Computed values

- GeBiSbTe₄ in P2, no. 3, biaxial ε∥ = -1.2%, (001) plane: GGA-PBE strain energy per atom 1.434 meV atom⁻¹, average of the two in-plane principal stresses (tension taken as positive) -0.526 GPa
- GeSiO₄ in Cmmm, no. 65, +2% strain along the [100] axis, no transverse cell relaxation: GGA-PBE strain energy per atom 5.103 meV atom⁻¹, uniaxial stress (tension positive) 9.337 GPa
- Zr₃Hf₃N₄O₆ in Cm, no. 8: TPSS calculated band gap 2.96 eV
- Na2SrSnO4 in P-6m2, +1.6% uniaxial strain along [0001]: GGA-PBE (remark: doubtful) hole effective mass (harmonic mean over directions) 2.861 m_0
- BeO in F4̄3m, no. 216: GGA-PBE V/N 7.0 A^3/atom; vs expt.: BeO (P63mc): volume = 6.90 Å³/atom (diffraction)
- GaAlInSb₃ in Cm, no. 8: GGA-PBE calculated band gap 0.00 eV
- Cu₃LiO₂ in R3̄m, no. 166: GGA-PBE calculated band gap 1.09 eV
- InBr3 in R-3: rev-vdW-DF2 mass per unit volume 4.719 g/cc, mean nearest-neighbour distance 2.714 Å, cell parameter a 6.762 Å, c-axis lattice parameter 18.90 Å, mean bond length between the In site and its 6 nearest neighbours 2.714 Å; vs expt.: InBr3 (C2/m): density = 4.74 g/cm³ (298 K)
- WMoO6, sheet, -1.2% biaxial strain in its plane: GGA-PBE (remark: doubtful) min. W–1NN distance 1.691 Å
- Ga5AlAs6 in R3, +3.6% biaxial strain in the (0001) plane: GGA-PBE strain along the (0001) plane normal -1.263 %
- Ni₆SbTe₂ in I4mm, no. 107, +2% biaxial strain parallel to (110), zero out-of-plane strain: PET-MAD-S 1.6 (machine-learned potential) strain energy per atom 8.828 meV atom⁻¹, average of the two in-plane principal stresses (tension taken as positive) 4.407 GPa
- Pb₃Mg₂S₄Se in Imm2, no. 44, +3% biaxial strain parallel to (001), zero out-of-plane strain: GGA-PBEsol mean nearest-neighbour distance 2.772 Å, min. Pb–1NN distance 2.838 Å, maximum first-shell bond length around lead 3.194 Å
- Mo₃NbS₈ in Pmm2, no. 25, biaxial ε∥ = -1.2%, (010) plane: GFN1-xTB (tight binding) (remark: doubtful: it relaxed to a cell whose proportions differ from the given one's by over 8%) DOS within ~0.4 eV of EF 0.304 states/eV per atom, strain energy per atom 2.519 meV atom⁻¹, average of the two in-plane principal stresses (tension taken as positive) -2.196 GPa
- FeNi₄CuS₈ in F4̄3m, no. 216, keeping the CuCr₄FeS₈ lattice: GGA-PBEsol DOS within ~0.4 eV of EF 0.645 states/eV per atom, spin polarisation in the vicinity of the Fermi level -22.59 %, highest spin magnetic moment among all atomic sites 2.409 μ_B
- KCsHCl in P4mm, no. 99, +2.4% uniaxial deformation along [001]: optB88-vdW hole effective mass (harmonic mean over directions) 1.334 m_0, strain energy per atom 1.443 meV atom⁻¹, uniaxial stress (tension positive) 0.566 GPa
- Bi₃La₂Ba₃ in P4̄m2, no. 115: MS2 calculated band gap 0.00 eV
- 2H-AlN: GGA-PBE V/N 10.6 A^3/atom; vs expt.: volume = 10.43 Å³/atom (diffraction)
- GaInBi₂O₆ in P6̄m2, no. 187: HSE06@PBE calculated band gap 2.34 eV
- K₄Cl₃Br in R3̄m, no. 166, biaxial ε∥ = +1%, (0001) plane: GGA-PBEsol hole effective mass (harmonic mean over directions) 2.192 m_0, strain energy per atom 0.483 meV atom⁻¹, average of the two in-plane principal stresses (tension taken as positive) 0.243 GPa
- AlInAsSb in R3m, no. 160: DFT-LDA (remark: doubtful: it includes the strain energy of another functional's geometry) formation energy -0.14 eV per atom
- VCrO₃ in R32, no. 155, +2% biaxial strain parallel to (0001), zero out-of-plane strain: GGA-PBE mean nearest-neighbour distance 1.998 Å, min. O–1NN distance 1.992 Å, maximum first-shell bond length around oxygen 2.068 Å
- Pd₆PtCo₇ in P4/mmm, no. 123, at 12 GPa: vdW-DF2 net spin moment 1.07 Bohr magnetons per atom
- Ag₅In₃O₄ in Cmmm, no. 65: TPSS DOS within ~0.4 eV of EF 0.171 states/eV per atom
- MgCuNaTe₂ in P4̄m2, no. 115: PET-OMat-S (machine-learned potential) V/N 28.3 A^3/atom
- stannite SnZnCu₂Se₄, biaxial ε∥ = +0.5%, (100) plane: PET-MAD-S 1.6 (machine-learned potential) strain energy per atom 0.235 meV atom⁻¹, average of the two in-plane principal stresses (tension taken as positive) 0.323 GPa
- Ag3NiB2O6 in P21/c: r²SCAN net spin moment 0.18 Bohr magnetons per atom
- PtCo in Pm3̄m, no. 221: DFT-LDA (remark: without LO-TO splitting) highest-frequency Γ mode without LO–TO splitting 215 cm⁻¹
- Ge₃Si in P3m1, no. 156: MACE-MPA-0 (machine-learned potential) lowest optical phonon frequency at Γ (imaginary shown as negative) 60.08 cm⁻¹
- NaCl-type SrS, +3% strain along the [001] axis, no transverse cell relaxation: PBEsol+D3(BJ) (remark: doubtful) electron band mass 0.40 m_0
- Hf₂CdSrO₆ in Fm3̄m, no. 225: GGA-PBEsol longitudinal wave velocity of the polycrystalline aggregate 6.094 km s⁻¹, transverse sound velocity vt of the polycrystalline aggregate 3.344 km s⁻¹, Debye characteristic temperature from elastic data 465.6 K
- InBGaAl₂P₅ in R3m, no. 160: r²SCAN formation energy -0.36 eV per atom
- PbHgPt₁₀Si₂ in Pmmm, no. 47: GGA-PBEsol maximum first-shell bond length around platinum 2.928 Å